monoclinic ordered Ge0.875Si0.125 (Pm, No. 6) / HSE / calculated widest band gap in the vicinity of the Fermi level: 0.526 eV / calculated highest occupied to lowest unoccupied eigenvalue gap: 0.526 eV
tetragonal PbO (I4/m, No. 87) / DD-r2SCANH / calculated widest band gap in the vicinity of the Fermi level: 2.640 eV / calculated highest occupied to lowest unoccupied eigenvalue gap: 2.640 eV; vs observed: PbO (α-PbO litharge, tetragonal, P4/nmm): band gap 1.92 eV
Fr2CdSe2 (Ibam) / TM / calculated widest band gap in the vicinity of the Fermi level: 1.647 eV / calculated highest occupied to lowest unoccupied eigenvalue gap: 1.647 eV
orthorhombic Mg2GeO4 (Imma, No. 74), Ti atom occupying a Ge lattice site (Ti_Ge), 1 in every 4 substituted / BLYP / calculated widest band gap in the vicinity of the Fermi level: 2.503 eV / calculated highest occupied to lowest unoccupied eigenvalue gap: 2.503 eV; vs observed: Mg2GeO4 (spinel, Fd-3m): optical gap 5.1 eV (film, spectroscopic ellipsometry)
alpha-V2O5 (Pmmn) / LDA / calculated widest band gap in the vicinity of the Fermi level: 1.724 eV / calculated highest occupied to lowest unoccupied eigenvalue gap: 1.724 eV; vs observed: band gap 2.17 eV (n-type, bulk oxide)
Hf3Se4Te2 (C2/m), neutral Hf vacancy (next to 3 Se and 3 Te), 27-atom cell / HSE06+D3(BJ) / calculated widest band gap in the vicinity of the Fermi level: 1.140 eV / calculated highest occupied to lowest unoccupied eigenvalue gap: 1.140 eV
B-Nb2O5 (C2/c) / DD-PBE0 / calculated widest band gap in the vicinity of the Fermi level: 4.244 eV / calculated highest occupied to lowest unoccupied eigenvalue gap: 4.244 eV; vs observed: Nb2O5 (phase not stated): band gap 3.4 eV (approximate)
WMo2S6 (Cm), neutral S vacancy (site 2 of 4), 36-atom cell / rev-vdW-DF2 / calculated widest band gap in the vicinity of the Fermi level: 0.447 eV / calculated highest occupied to lowest unoccupied eigenvalue gap: 0.447 eV
ZnO (I4cm), Mg substituting for Zn, 1 in 16 / AM05+U / calculated widest band gap in the vicinity of the Fermi level: 1.921 eV / calculated highest occupied to lowest unoccupied eigenvalue gap: 1.921 eV; vs observed: undoped ZnO (P63mc): band gap 3.28 eV (powder, 300 K, photoluminescence)
ordered GaTe0.5S0.5, neutral S antisite on the Te site (S_Te) in a sheet, 32-atom host supercell / HSE / calculated widest band gap in the vicinity of the Fermi level: 2.098 eV / calculated highest occupied to lowest unoccupied eigenvalue gap: 2.098 eV
keatite (SiO2) (P43212), Al substituting for Si (site 1 of 2), 1 in 12 / HSE / calculated widest band gap in the vicinity of the Fermi level: 6.616 eV / calculated highest occupied to lowest unoccupied eigenvalue gap: 0.164 eV / total spin moment m_s of the cell: 1 Bohr magnetons / largest atomic spin magnetic moment: 0.171 Bohr magnetons; vs observed: undoped SiO2 (amorphous, fused silica): band gap 9.0 eV (298 K)
Cu3PSe4 (Pmn21) / evGW0@r2SCAN / calculated widest band gap in the vicinity of the Fermi level: 0.467 eV / calculated highest occupied to lowest unoccupied eigenvalue gap: 0.467 eV; vs observed: band gap 1.35 eV (optical band gap)
monoclinic BiBO3 (P21/c, No. 14), Sb atom occupying a Bi lattice site (Sb_Bi), 1 in every 8 substituted / DSH / calculated widest band gap in the vicinity of the Fermi level: 5.336 eV / calculated highest occupied to lowest unoccupied eigenvalue gap: 5.336 eV
orthorhombic CaSiN2 (Pna21, No. 33), C atom occupying a N lattice site (C_N) (site 1 of 2), 1 in every 16 substituted / vdW-DF-cx / calculated widest band gap in the vicinity of the Fermi level: 2.650 eV / calculated highest occupied to lowest unoccupied eigenvalue gap: 0.369 eV; vs observed: undoped CaSiN2 (orthorhombic, Pbca): optical gap 4.16 eV (approximate value, diffuse reflection spectrum)
monoclinic Si2C3 (Cm, No. 8), neutral missing C atom (v_C) (site 2 of 6), 50-atom host supercell / HSE (remark: doubtful) / calculated widest band gap in the vicinity of the Fermi level: 0.578 eV
cubic NaRb2AsF6 (Fm-3m, No. 225), neutral Na antisite on the Rb site (Na_Rb), 40-atom host supercell / LDA / calculated widest band gap in the vicinity of the Fermi level: 4.572 eV / calculated highest occupied to lowest unoccupied eigenvalue gap: 4.572 eV
Na2ScAgCl6 (R3), neutral Cl vacancy (site 1 of 2), 30-atom cell / HSE (remark: doubtful: the run may have ended in a false, metastable or unconverged electronic or spin state) / calculated widest band gap in the vicinity of the Fermi level: 4.219 eV / calculated highest occupied to lowest unoccupied eigenvalue gap: 0.000 eV / largest atomic spin magnetic moment: 0.324 Bohr magnetons
Sc2IrBiO8 (Cmmm), neutral O vacancy (next to 1 Bi, 1 Ir and 1 Sc), 24-atom cell / r²SCAN (remark: not the ground state) / calculated widest band gap in the vicinity of the Fermi level: 0.952 eV
Na4MgSi2Se6 (C2), P substituting for Si, 1 in 4 / r²SCAN / calculated widest band gap in the vicinity of the Fermi level: 1.687 eV / calculated highest occupied to lowest unoccupied eigenvalue gap: 0.000 eV; vs observed: undoped Na4MgSi2Se6 (C2): band gap 2.85 eV (UV-vis-NIR diffuse reflectance)
Mn2Cr3AlS8 (R-3m) / vdW-DF-cx / calculated widest band gap in the vicinity of the Fermi level: 0.377 eV / calculated highest occupied to lowest unoccupied eigenvalue gap: 0.377 eV
monoclinic HgAg4Ge2S7 (Cc, No. 9), Bi atom occupying a S lattice site (Bi_S) (site 2 of 7), 1 in every 14 substituted / M05-2X (remark: doubtful: a missing or small moment may come from starting with too little spin, or none) / calculated widest band gap in the vicinity of the Fermi level: 0.742 eV / calculated highest occupied to lowest unoccupied eigenvalue gap: 0.000 eV / total spin moment m_s of the cell: 0.000 Bohr magnetons / largest atomic spin magnetic moment: 0.000 Bohr magnetons
trigonal ordered AlAs0.75Sb0.25 (P3m1, No. 156), neutral native Al interstitial (Al_i), 64-atom host supercell / r²SCAN / calculated widest band gap in the vicinity of the Fermi level: 0.847 eV / calculated highest occupied to lowest unoccupied eigenvalue gap: 0.000 eV
trigonal NiNaO6I (P312, No. 149), neutral native I interstitial (I_i), 27-atom host supercell / DD-RSH-CAM (remark: doubtful: the moment doesn't fit the electron count, so bands are partly filled on this k-mesh) / calculated widest band gap in the vicinity of the Fermi level: 0.672 eV / calculated highest occupied to lowest unoccupied eigenvalue gap: 0.000 eV / total spin moment m_s of the cell: 2 Bohr magnetons / largest atomic spin magnetic moment: 1.560 Bohr magnetons
monoclinic HfS3 (P21/m, No. 11), Te atom occupying a Hf lattice site (Te_Hf), 1 in every 8 substituted / optB88-vdW / calculated widest band gap in the vicinity of the Fermi level: 1.109 eV / calculated highest occupied to lowest unoccupied eigenvalue gap: 1.109 eV; vs observed: undoped HfS3 (P21/m): band gap 1.95 eV
orthorhombic ZnSiN2 (Pna21) / GW (G0W0@r2SCAN) / calculated widest band gap in the vicinity of the Fermi level: 5.129 eV / calculated highest occupied to lowest unoccupied eigenvalue gap: 5.129 eV
Zr3PbO8 (I-42m), neutral Zr vacancy (4-fold site), 24-atom cell / evGW0@r2SCAN / calculated widest band gap in the vicinity of the Fermi level: 1.971 eV / calculated highest occupied to lowest unoccupied eigenvalue gap: 1.971 eV
skippenite (Bi2Se2Te) (R-3m), S substituting for Te, 1 in 7 / rVV10 / calculated widest band gap in the vicinity of the Fermi level: 0.407 eV / calculated highest occupied to lowest unoccupied eigenvalue gap: 0.407 eV; vs observed: undoped Bi2Se2Te (alloy, R-3m): band gap 0.25 eV (ARPES at 10-80 K)
beta-GaS (P63/mmc), Na substituting for Ga, 1 in 16 / r2SCAN+D3(BJ)-ATM / calculated widest band gap in the vicinity of the Fermi level: 0.772 eV / calculated highest occupied to lowest unoccupied eigenvalue gap: 0.772 eV; vs observed: undoped GaS (P63/mmc): band gap 2.5 eV
monoclinic Gd2O3 (C2/m), Ba substituting for Gd (site 2 of 3), 1 in 12 / GGA-PBEsol / calculated widest band gap in the vicinity of the Fermi level: 2.821 eV / calculated highest occupied to lowest unoccupied eigenvalue gap: 0.000 eV; vs observed: Gd2O3 (C2/m): optical gap 5.1 eV (roughly, at an unstated temperature, by electron energy-loss spectroscopy, on a thinned polycrystal)
rhombohedral CaCsI3 (R-3c, No. 167), Br atom occupying an I lattice site (Br_I), 1 in every 18 substituted / GW (G0W0@PBEsol) (remark: doubtful: the cells may differ in a second way, such as a distortion that only some of them made, so their differences needn't come from the stated change) / calculated widest band gap in the vicinity of the Fermi level: 5.771 eV / calculated highest occupied to lowest unoccupied eigenvalue gap: 5.771 eV
orthorhombic Al6PAs5 (C222, No. 21), Zn atom occupying an Al lattice site (Zn_Al) (next to 3 As and 1 P), 1 in every 12 substituted / r²SCAN / calculated widest band gap in the vicinity of the Fermi level: 1.573 eV / calculated highest occupied to lowest unoccupied eigenvalue gap: 0.000 eV
rhombohedral Zn2Cd5Se2Te5 (R3m, No. 160) / HSE / calculated widest band gap in the vicinity of the Fermi level: 1.147 eV / calculated highest occupied to lowest unoccupied eigenvalue gap: 1.147 eV